Calculated properties

[an optimally tuned hybrid with spin-orbit coupling] Cs3InO3 (C2/m): computed bandgap energy = 4.42 eV
[r2SCAN] PrMnCoGe2 (I-4m2) (remark: 4f levels left out): computed bandgap energy = 0.00 eV
[r²SCANh] Sr8Pt8Te8SO47 (P1): computed bandgap energy = 3.38 eV
[HSE06] BiS2 (C2/m): computed bandgap energy = 1.65 eV [experiment: optical gap = 1.1 eV (at an unstated temperature, by UV-Vis-NIR spectroscopy)]
[HSE06] RbTiNbO5 (Pnma): computed bandgap energy = 4.42 eV
[an optimally tuned hybrid with spin-orbit coupling] CuTe2I (P21/c): computed bandgap energy = 1.45 eV [experiment: optical gap = 1.2 eV (single crystal, 298 K, spectral reflectance)]
[r2SCAN] LiScO2 (R-3m): computed bandgap energy = 4.43 eV
[HSEsol] Ca4Al6O13 (I-43m): computed bandgap energy = 5.55 eV
[HSE06] K3Zn2HF6 (I4/mmm): computed bandgap energy = 5.12 eV
[HSE06] ZnBeO2 (Pna21): computed bandgap energy = 4.77 eV
[HSE06] Sc6AsS4 (Cmcm): computed bandgap energy = 0.00 eV
[r²SCAN+rVV10] NaEu2Zn (P4/mmm): computed bandgap energy = 0.00 eV